{"compound": "ScZrN₂", "space_group": "#123", "system": "(110) face", "method": "DFT-r2SCAN", "surface energy [J/m²]": 1.50}
{"compound": "Nb₁₂N₁₃", "space_group": "#12", "system": "(001) face", "method": "RPBE", "ΔE_CO* (RPBE) [eV]": -0.99}
{"compound": "TiO(NO₃)₂ (titanium oxynitrate)", "space_group": "#43", "method": "r2SCAN+U+rVV10", "shear modulus [GPa]": 27, "Young's modulus of elasticity [GPa]": 68}
{"compound": "Lu₇YInAl₇O₂₄", "space_group": "#2", "method": "PBE0", "volumetric mass density [g/cm^3]": 8.06, "energy above the convex hull of competing phases [meV atom⁻¹]": 45}
{"compound": "LiCuCdGeS₄", "space_group": "#7", "method": "DFT-r2SCAN", "K_0 [GPa]": 57}
{"compound": "Hf4In3C2", "space_group": "P-6m2", "system": "(0001) surface", "method": "DFT-r2SCAN", "WF [eV]": 4.14}
{"compound": "Fe₂As (diiron arsenide)", "space_group": "#166", "method": "DFT-r2SCAN", "magnetic moment per atom [Bohr magnetons per atom]": 0.00}
{"compound": "hexagonal perovskite Ba₅Ta₄O₁₅", "method": "DFT-r2SCAN", "volume [Å³ per atom]": 14.4, "experiment": "volume 14.23 Å³/atom (diffraction)"}
{"compound": "Zn₄Po₃Se", "space_group": "#121", "method": "DFT-HSE06", "computed E_g [eV]": 0.80}
{"compound": "MgV₄O₈", "space_group": "#44", "system": "(110) face", "method": "DFT-r2SCAN", "surface energy [J/m²]": 0.80}
{"compound": "TiSi₁₅C₁₆", "space_group": "#217", "method": "DFT-r2SCAN", "volumetric mass density [g/cm^3]": 3.27, "energy above the convex hull of competing phases [meV atom⁻¹]": 73, "cohesion energy [eV per atom]": 6.41}
{"compound": "Pt₃Ga₂GeSi₃", "space_group": "#59", "method": "DFT-r2SCAN", "magnetic moment per atom [Bohr magnetons per atom]": 0.00}
{"compound": "Ti₄Sn₁₁TeO₃₂", "space_group": "#69", "method": "r2SCANh", "formation enthalpy [eV per atom]": -2.14}
{"compound": "Re3Co", "space_group": "P63/mmc", "method": "DFT-r2SCAN", "magnetic moment per atom [Bohr magnetons per atom]": 0.17}
{"compound": "Ir₄Zn", "space_group": "#87", "method": "DFT-r2SCAN", "K_0 [GPa]": 309}
{"compound": "CuGa₃O₅", "space_group": "#187", "system": "(112̄0) face", "method": "r2SCAN+U+rVV10", "surface energy [J/m²]": 1.39}
{"compound": "NdYN2", "space_group": "Pna21", "system": "neutral N vacancy, N-rich", "method": "DFT-r2SCAN", "ΔE_f [eV]": 3.64}
{"compound": "Zr₂O", "space_group": "#164", "system": "(0001) face", "method": "DFT-r2SCAN", "surface energy [J/m²]": 1.30}
{"compound": "Sr₂TaO₄Cl", "space_group": "#57", "system": "La_Sr", "method": "the study of a defect in HSE06 (with r2SCAN's lattice and size correction)", "ionisation energy of the La donor (E_CBM − E_D) from HSE06 [eV]": 0.81, "defect acceptor ionization energy E_A − E_V calculated with HSE06 [eV]": 5.33, "depth of the deepest CTL from the closest band edge (HSE06 hybrid functional) [eV]": 0.81}
{"compound": "K₃Zn₂(OH)₂F₅", "space_group": "#5", "method": "DFT-r2SCAN", "formation enthalpy [eV per atom]": -2.28}
{"compound": "Ca₃LaH₉", "space_group": "#156", "method": "DFT-r2SCAN", "volumetric mass density [g/cm^3]": 2.67, "energy above the convex hull of competing phases [meV atom⁻¹]": 22, "cohesion energy [eV per atom]": 3.06}
{"compound": "Rb₈Hg₄AlVSi₂Te₁₆", "space_group": "#111", "method": "r2SCAN+rVV10", "volume [Å³ per atom]": 34.5}
{"compound": "inverse spinel copper(II) gallate", "space_group": "#74", "system": "(103) face", "method": "DFT-r2SCAN", "surface energy [J/m²]": 1.38}
{"compound": "Cs2Th2As3", "space_group": "P-3m1", "method": "rev-vdW-DF2", "magnetic moment per atom [Bohr magnetons per atom]": 0.00}